Simulation summary

Q: What does PBE+D3(BJ) give for W2O3S3 (space group Cmm2)?
A: The mean atomic volume is 22 Å³/atom.

Task: estimate the PET-OMat-S (machine-learned potential) result for CeCu2SiGe (space group I4mm).
Answer: mean atomic volume 17 Å³/atom

Q: What does GFN1-xTB (tight binding) give for Sn4ZrGe3 (space group P3m1)?
A: The mean atomic volume is 29 Å³/atom.

Task: estimate the PBEsol result for Pb6Sn2Se3Te5 (space group Amm2) (+0.5% biaxial strain in the (001) plane).
Answer: mean atomic volume 31 Å³/atom

Q: What does PBEsol give for WAl3N4 (space group P-6m2)?
A: The mean atomic volume is 9 Å³/atom.

Task: estimate the PBEsol result for ordered Sn0.5Ge0.5O2 (space group P2_1/c) (-1% biaxial strain in the (001) plane).
Answer: mean atomic volume 11 Å³/atom

Task: estimate the GFN1-xTB (tight binding) result for ordered Sn0.25Ge0.375Si0.375 (space group Cm) (-0.5% uniaxial strain along [100]).
Answer: mean atomic volume 25 Å³/atom

Q: What does r²SCAN give for LiRhAl2 (space group Fm-3m)?
A: The mean atomic volume is 14 Å³/atom.
Experimentally, LiRhAl2 (Fm-3m) has a volume of 13.35 Å³/atom (diffraction).

Q: What does SevenNet-0+D3(BJ) (machine-learned potential) give for BiSbTe3 (space group R3m) (-4.5% uniaxial strain along [11-20])?
A: The mean atomic volume is 32 Å³/atom.

Task: estimate the PBE result for Fe2Si5 (space group P4/mmm) (-1.5% biaxial strain in the (001) plane).
Answer: mean atomic volume 13 Å³/atom

Task: estimate the SevenNet-0 (machine-learned potential) result for silicon-XII (-0.5% biaxial strain in the (0001) plane).
Answer: mean atomic volume 18 Å³/atom
In experiments on unstrained Si (Fd-3m), the volume is 20.02 Å³/atom (300 K, diffraction).

Q: What does MACE-MPA-0 (machine-learned potential) give for barium carbonate (BaCO3) (space group R3m)?
A: The mean atomic volume is 16 Å³/atom.
In experiments on BaCO3 (Pnma), the volume is 15.19 Å³/atom (diffraction).

Q: What does PBE give for HfZrO4 (space group P-4m2) (at 3 GPa)?
A: The mean atomic volume is 11 Å³/atom.

Q: What does PBE give for Cs2Pb2Cl3I3 (space group P-4m2)?
A: The mean atomic volume is 46 Å³/atom.

Q: What does PBE+D3(BJ) give for zirconium nitride bromide (ZrNBr) (space group Pmmn) (-0.8% biaxial strain in the (001) plane)?
A: The mean atomic volume is 21 Å³/atom.
As measured, unstrained ZrNBr (Pmmn) has a volume of 21.37 Å³/atom (diffraction).

Task: estimate the PET-OMat-S (machine-learned potential) result for Ag2BiS3 (space group P2_1/c).
Answer: mean atomic volume 25 Å³/atom